First-principles data

Measurements on Y6WO12 (R-3) at ambient pressure find a volume of 13.48 Å³/atom (diffraction). Calculations on Y6WO12 in R-3, no. 148 (P = 8 GPa) with PET-OMAD-S (machine-learned potential) yield a cell volume per atom of 12.6 Å³ per atom. Calculations on La3TeO3 in R-3 with rMS-RPBEl (remark: doubtful: the gap is so narrow that the bands may be crossed or inverted) yield a calculated minimum direct band gap of 0.406 eV. With DFT-r2SCAN, we obtain for Co2PdFe4 in I4mm, no. 107 a net magnetic moment μ of 2.19 μB/atom. With DFT (LDA), we obtain for Mo2FeGaN in P4/mmm (remark: doubtful: it includes the strain energy of another functional's geometry) a ΔH_f of -0.38 eV atom⁻¹. With DFT-r2SCAN, we obtain for Fe9Al2In in P-3m1, no. 164 a ΔH_f of -0.05 eV atom⁻¹. Calculations on K2HgTiSe4 in I-42m, no. 121 with TPSS yield a cell volume per atom of 28.2 Å³ per atom. With rVV10, we obtain for HfVS3Se in Pm, no. 6 a density of electronic states g(E) within roughly 0.2 eV on either side of the Fermi level of 0.458 states/eV per atom, a spin polarization ratio near the Fermi energy of 85.18 %, a Voigt–Reuss–Hill shear modulus of 24.32 GPa, a Young's modulus (Voigt–Reuss–Hill average) of 60.43 GPa, a highest spin magnetic moment among all atomic sites of 1.098 μB and a VRH Poisson's ratio of 0.242. Calculations on SnSi2 in P6/mmm, no. 191 with PET-OMat-S (machine-learned potential) (remark: doubtful: it relaxed to a cell whose proportions differ from the given one's by over 8%) yield a ΔH_f of 0.41 eV atom⁻¹. Calculations on HgPbSeTe in R3m, no. 160 with PET-OMat-S (machine-learned potential) yield a cell volume per atom of 38.4 Å³ per atom. Calculations on CaMgTeSO8 in P3m1, no. 156 with DD-r2SCANH yield a calculated band gap of 6.83 eV. With DFT (LDA), we obtain for GaBN2 in C2/m, no. 12 an effective mass of electrons of 0.49 m₀. With DFT-PBEsol, we obtain for SiSn in Cm, no. 8 (biaxially strained by -1.5% in the (001) plane) an E(ε) − E(0) of 4.946 meV atom⁻¹ and an average in-plane stress (tensile positive) of -1.840 GPa. With DFT-r2SCAN, we obtain for Ti6RhCu in Cmmm, no. 65 a cell volume per atom of 15.8 Å³ per atom. Measurements on unstrained Mn3Ge (hexagonal, P63/mmc) find an ordered moment of 2 μB (for Mn, neutron diffraction). With MS-PBEl, we obtain for hexagonal Mn3Ge (+1.5% uniaxial strain parallel to [0001]) a density of electronic states g(E) within roughly 0.2 eV on either side of the Fermi level of 0.670 states/eV per atom, a spin polarization ratio near the Fermi energy of -17.94 % and a highest spin magnetic moment among all atomic sites of 3.309 μB. Calculations on Ba3GeO4 in P4/mmm, no. 123 with DFT-HSE06 yield a ΔH_f of -2.01 eV atom⁻¹. With PET-OMAD-S (machine-learned potential), we obtain for Ga2Al4AsBi5 in P3m1 a compression modulus of 44 GPa. Calculations on Ni2In in Fd-3m with DFT-HSE06 (remark: doubtful: it includes the strain energy of another functional's geometry) yield a relative energy vs. the P63/mmc polymorph of 76.98 meV atom⁻¹. Calculations on Ce2Ru2Al2C in C2/m, no. 12 (-0.5% uniaxial strain parallel to [100]) with DFT-PBEsol yield a calculated band gap of 0.00 eV. Calculations on KAgO2 in Pmmm, no. 47 (biaxially strained by -1% in the (001) plane) with DFT-HSE06 yield a calculated minimum direct band gap of 2.907 eV, a harmonic mean of the directional hole effective masses of 1.663 m₀, an E(ε) − E(0) of 1.490 meV atom⁻¹ and an average in-plane stress (tensile positive) of -1.442 GPa. With PET-OMat-S (machine-learned potential), we obtain for SrPdGa in P-62m, no. 189 a Voigt–Reuss–Hill shear modulus of 12.49 GPa, a Young's modulus (Voigt–Reuss–Hill average) of 34.82 GPa, a C11 of 58.93 GPa, a C12 of 49.72 GPa, a C13 of 51.63 GPa and a C33 of 77.61 GPa. Calculations on NaClF in I4/mmm, no. 139 with DFT-r2SCAN yield a cell volume per atom of 17.0 Å³ per atom. Calculations on RuPtAl2 in P4/mmm, no. 123 with vdW-DF2 yield a θ_D^el of 385.7 K. With DFT-r2SCAN, we obtain for CsLaCdCl6 in P312, no. 149 a cell volume per atom of 37.1 Å³ per atom. With DFT-PBEsol, we obtain for Ga4GeSb2Te in Cm, no. 8 an energy relative to the ordered I-42m structure of 26.13 meV atom⁻¹.